Calculated properties

Calculations on ScGa2AlN4 (space group P3m1) with DFT (PBE) (remark: without LO-TO splitting) yield a top optical phonon of 741 cm-1. Calculations on ordered Mg<sub>0.5</sub>Zn<sub>0.5</sub>O (space group R-3m) (under uniaxial strain of -1% in the [11-20] direction) with DFT (PBEsol) yield a theoretical smallest direct gap of 2.175 eV. Experimentally, Mg0.5Zn0.5O (alloy, P63mc) has a band gap of 4.5 eV (film). With GLLB-SC, we obtain for ordered CdS<sub>0.875</sub>Se<sub>0.125</sub> (space group P3m1) a theoretical smallest direct gap of 1.673 eV. With DFT-LDA, we obtain for germanium(IV) oxide (GeO<sub>2</sub>) (space group P6<sub>4</sub>22) a theoretical band gap of 3.31 eV. Experiment gives GeO2 (rutile, P42/mnm) a band gap of 4.68 eV. Calculations on In<sub>3</sub>PAs<sub>2</sub> (space group I-4m2) with GFN1-xTB (tight binding) yield a lowest optical phonon at the zone centre (negative if imaginary) of 23.62 cm⁻¹. Calculations on ordered MoS<sub>0.25</sub>Se<sub>1.25</sub>Te<sub>0.5</sub> (space group P3m1) (P3m1 ordered phase, 12% dissimilar pairs) with DFT-LDA (remark: doubtful: it includes the strain energy of another functional's geometry) yield an energy of formation of -0.60 eV/atom. With PET-OMat-S (machine-learned potential), we obtain for YScInN3 (space group P3m1) a volume of 13.1 Å³/atom. Calculations on VInSr<sub>2</sub>S<sub>6</sub> (space group Pmm2) (under 4 GPa) with DFT (PBEsol) yield a theoretical band gap of 0.00 eV. Calculations on SrZn4S5 (space group R-3m) with DFT (PBEsol) yield a theoretical band gap of 0.31 eV. Calculations on Cd<sub>3</sub>F<sub>2</sub>Br<sub>2</sub>Cl<sub>2</sub> (space group Fmmm) (uniaxial [010] strain of +2%, laterally clamped) with HSE06@PBE yield a theoretical band gap of 3.44 eV. Calculations on Fe<sub>2</sub>BiLaO<sub>6</sub> (space group R3) with DFT-LDA (remark: doubtful: it includes the strain energy of another functional's geometry) yield an energy of formation of -2.03 eV/atom. Calculations on TlZnScC<sub>2</sub> (space group P-4m2) (under 10 GPa) with DFT-LDA yield a volume of 14.3 Å³/atom. Calculations on Co<sub>2</sub>NiSi<sub>6</sub> (space group P-3m1) with PET-OMat-S (machine-learned potential) yield a volume of 12.9 Å³/atom. Calculations on Cu<sub>3</sub>Cd<sub>3</sub>P<sub>4</sub> (space group P-42m) (under 8 GPa) with DFT-LDA (remark: doubtful) yield a density of states within about 0.2 eV of the Fermi level of 0.434 states/eV per atom. With DFT (PBE), we obtain for ordered Mg<sub>0.375</sub>Cd<sub>0.125</sub>Zn<sub>0.5</sub>S (space group Pm) a mean distance from the S site to its 4 nearest neighbours of 2.427 Å. Calculations on ordered Ga<sub>0.2</sub>Sc<sub>0.8</sub>N (space group I4/m) with r2SCAN meta-GGA yield a lowest optical phonon at the zone centre (negative if imaginary) of 85.54 cm⁻¹. With DFT (PBEsol), we obtain for KFeSe2 (space group C2/c) (+1.5% biaxial strain in the (001) plane) a longest distance from Se to its first shell of neighbours of 2.318 Å and a strain normal to the (001) plane of -0.401 %. With DFT (PBEsol), we obtain for cerium monosulfide (CeS) (space group Fm-3m) a density of 6.522 g/cm³, a mean distance to the nearest neighbour of 2.799 Å, a lattice constant a of 5.597 Å and a mean distance from the Ce site to its 6 nearest neighbours of 2.799 Å. As measured, it has a density of 5.94 g/cm³ (X-ray) and a = 5.78 Å (NaCl type). With DFT (PBE), we obtain for Al<sub>2</sub>CuPt (space group Cm) an energy of formation of -0.59 eV/atom. Calculations on ZnAg (space group P4/mmm) (Cmmm starting structure) with MACE-MPA-0 (machine-learned potential) (remark: doubtful) yield an energy of formation of -0.05 eV/atom. Experimentally, ZnAg (Pm-3m) has a formation enthalpy of -13 kJ/mol. Calculations on Ni<sub>2</sub>CoFe (space group R3m) with DFT (PBEsol) yield a density of states within about 0.2 eV of the Fermi level of 1.203 states/eV per atom, a spin polarisation near the Fermi level of -73.85 % and a largest spin moment on one atom of 2.750 μB. With r2SCAN meta-GGA, we obtain for Au<sub>7</sub>InO<sub>4</sub> (space group C2/m) (remark: without LO-TO splitting) a top optical phonon of 581 cm-1. With rev-vdW-DF2, we obtain for ZnPbS<sub>2</sub> (space group R-3m) (biaxially strained by -1.5% in the (0001) plane) a volume of 25.2 Å³/atom. With GFN1-xTB (tight binding), we obtain for Al<sub>3</sub>Ga<sub>3</sub>PAs<sub>5</sub> (space group P3m1) an elastic constant C44 of 24.57 GPa. Calculations on cubic sodium wolframate (biaxially strained by +2.4% in the (001) plane, cell otherwise fixed) with DFT (PBE) yield a hole mass (harmonic mean over directions) of 4.427 m_e, an energy relative to the unstrained cell of 5.013 meV/atom and a mean in-plane stress, positive in tension of 2.439 GPa. With RPBE+D3, we obtain for hexagonal cadmium(II) selenide a theoretical smallest direct gap of 0.765 eV. As measured, CdSe (P63mc) has a band gap of 1.74 eV (300 K). Calculations on Sn<sub>2</sub>NiCu<sub>2</sub>Ag<sub>3</sub> (space group Amm2) (biaxially strained by -0.75% in the (010) plane) with r2SCAN meta-GGA yield a density of states within about 0.2 eV of the Fermi level of 0.390 states/eV per atom. Calculations on CuSbBr<sub>2</sub>I<sub>2</sub> (space group P2/m) (under 1.5 GPa) with PBE+D3(BJ) yield a lattice constant a of 6.251 Å, a lattice constant b of 3.975 Å, a lattice constant c of 7.014 Å, a density of 5.711 g/cm³, a mean distance to the nearest neighbour of 2.789 Å and a mean distance from the Sb site to its 6 nearest neighbours of 2.885 Å. Calculations on Hg-1223 (Cu<sub>3</sub>Ca<sub>2</sub>Ba<sub>2</sub>HgO<sub>8</sub>) (under uniaxial strain of +0.8% in the [100] direction) with MACE-MPA-0 (machine-learned potential) yield a volume of 15.5 Å³/atom. Calculations on caesium calcium hydride (CsCaH<sub>3</sub>) (space group Pm-3m) (biaxially strained by -1% in the (111) plane) with DFT-LDA yield a hole mass (harmonic mean over directions) of 0.663 m_e, an energy relative to the unstrained cell of 0.718 meV/atom and a mean in-plane stress, positive in tension of -0.651 GPa. Calculations on CaLiHSiO<sub>4</sub> (space group P2<sub>1</sub>) with DFT (PBEsol) yield a theoretical band gap of 4.90 eV. Calculations on TaZrSiGe (space group Pmm2) with PET-OMat-S (machine-learned potential) yield an energy of formation of -0.36 eV/atom.